With PW91, we obtain for zinc metasilicate (ZnSiO₃) (space group C2/m) (-1.5% uniaxial strain along [010]) a volume of 9.7 Å³ per atom. Experiment gives unstrained ZnSiO3 (C2/c) a volume of 11.05 Å³/atom (diffraction).

With DFT-PBEsol, we obtain for Pb2SbTaO6 (space group Amm2) a volume of 15.4 Å³ per atom.

Calculations on ordered Mg₀.₇₅Zn₀.₂₅O (space group P-43m) (-1.5% biaxial strain in the (001) plane) with DFT-PBE yield a volume of 12.1 Å³ per atom.

With DFT-PBEsol, we obtain for Li4CuAsF3 (space group P6/mmm) (+2.25% uniaxial strain along [0001]) (remark: doubtful: the cell may not be fully relaxed) a volume of 12.8 Å³ per atom.

With PET-MAD-S 1.6 (machine-learned potential), we obtain for sulvanite copper tantalum telluride a volume of 26.5 Å³ per atom.

With SCAN, we obtain for ruthenium monosilicide (RuSi) (space group P6₃/mmc) (started as NiAs type) a volume of 13.9 Å³ per atom.

With MACE-MPA-0 (machine-learned potential), we obtain for GaInPAs (space group R3m) (-1.5% uniaxial strain along [11-20]) a volume of 25.1 Å³ per atom.

Calculations on ZrHfSi₂O₈ (space group I-4m2) with SevenNet-l3i5 (machine-learned potential) yield a volume of 11.2 Å³ per atom.